Simulation summary

Task: estimate the DFT (r2SCAN) result for NbRuSb half-Heusler.
Answer: energy of formation -0.53 eV/atom

Task: estimate the r2SCAN+rVV10 result for Ba$_2$BiNbO$_6$ [R-3].
Answer: energy of formation -2.76 eV/atom

Q: What does DFT (r2SCAN) give for KPF$_6$ [R-3]?
A: The energy of formation is -3.02 eV/atom.
As measured, KPF6 (phase not stated) has a formation enthalpy of -2350.6 kJ/mol, or -3.0453 eV/atom.

Q: What does rev-vdW-DF2 give for GeS$_2$ [Ibam]?
A: The energy of formation is -0.30 eV/atom.
As measured, GeS2 (phase not stated) has a formation enthalpy of -125.4 kJ/mol (298 K).

Q: What does DFT (r2SCAN) give for Ti$_3$Se [I-4]?
A: The energy of formation is -0.70 eV/atom.

Task: estimate the DFT (r2SCAN) result for CaTb$_3$Mn$_4$O$_{12}$ [Pm].
Answer: energy of formation -2.96 eV/atom

Q: What does DFT (r2SCAN) give for Zr$_6$Pd$_7$Al$_{16}$ [Fm-3m]?
A: The energy of formation is -0.80 eV/atom.

Q: What does r2SCAN+rVV10 give for LiPbCl$_3$ [Cmcm]?
A: The energy of formation is -1.72 eV/atom.

Task: estimate the DFT (r2SCAN) result for La$_3$Zn$_2$Ge$_2$ [Immm] (spin-paired calculation).
Answer: energy of formation -0.75 eV/atom

Task: estimate the DFT (r2SCAN) result for CuCr2S4 [Fd-3m].
Answer: energy of formation -0.89 eV/atom

Q: What does DFT (r2SCAN) give for MnZnGe [P4/nmm]?
A: The energy of formation is -0.08 eV/atom.

Task: estimate the DFT (r2SCAN) result for Ag$_2$BeSiSe$_4$ [I-4].
Answer: energy of formation -0.48 eV/atom

Q: What does DFT (r2SCAN) give for Mn$_5$Al [P4/mmm]?
A: The energy of formation is -0.09 eV/atom.

Q: What does DFT (r2SCAN) give for Hf$_6$N$_5$ [C2/m]?
A: The energy of formation is -1.74 eV/atom.

Task: estimate the DFT (r2SCAN) result for Mn$_2$Sn [P6$_3$/mmc].
Answer: energy of formation -0.01 eV/atom

Task: estimate the DFT (r2SCAN) result for Li$_3$TlCl$_6$ [R3].
Answer: energy of formation -1.58 eV/atom

Task: estimate the DFT (r2SCAN) result for Ag$_2$SiS$_3$ [Cmc2$_1$].
Answer: energy of formation -0.46 eV/atom

Q: What does hybrid DFT (HSE06) give for antifluorite Mg$_2$Ge?
A: The energy of formation is -0.32 eV/atom.
As measured, it has a formation enthalpy of -103 kJ/mol (least negative of the published measurements).

Q: What does hybrid DFT (HSE06) give for rutile SnO$_2$ [P4$_2$/mnm]?
A: The energy of formation is -1.69 eV/atom.
Experiment gives it a formation enthalpy of -577.6 kJ/mol (tetragonal, 298.15 K).

Q: What does hybrid DFT (HSE06) give for Na$_2$CoGaO$_4$ [Pc]?
A: The energy of formation is -1.69 eV/atom.

Task: estimate the DFT (r2SCAN) result for KGdZn2Ge2 [P63/mmc].
Answer: energy of formation -0.43 eV/atom

Q: What does DFT (r2SCAN) give for WC-type HfS [P-6m2]?
A: The energy of formation is -1.71 eV/atom.

Q: What does r2SCAN+U give for Pr$_2$NiRhO$_6$ [P2$_1$/c]?
A: The energy of formation is -2.45 eV/atom.

Q: What does DFT (r2SCAN) give for Ca2Ti3O8 [C2/m]?
A: The energy of formation is -3.43 eV/atom.

Q: What does DFT (r2SCAN) give for Zr$_2$Mn$_3$Ni [R-3m]?
A: The energy of formation is -0.25 eV/atom.

Task: estimate the r2SCAN+rVV10 result for BaZrTe$_3$ [Pnma].
Answer: energy of formation -1.48 eV/atom

Task: estimate the DFT (r2SCAN) result for Co$_3$Al$_3$Si$_4$ [Im-3m].
Answer: energy of formation -0.35 eV/atom

Q: What does hybrid DFT (HSE06) give for Cd$_3$Te$_2$Se [Cc]?
A: The energy of formation is -0.64 eV/atom.

Q: What does DFT (r2SCAN) give for CdSb$_2$O$_5$ [Pbca]?
A: The energy of formation is -1.45 eV/atom.

Task: estimate the DFT (r2SCAN) result for MgSc2O4 [Fd-3m].
Answer: energy of formation -3.56 eV/atom

Q: What does DFT (r2SCAN) give for Sc$_3$GeSe$_2$ [Immm]?
A: The energy of formation is -1.60 eV/atom.

Q: What does DFT (r2SCAN) give for LiMgPO4 [Pnma]?
A: The energy of formation is -2.77 eV/atom.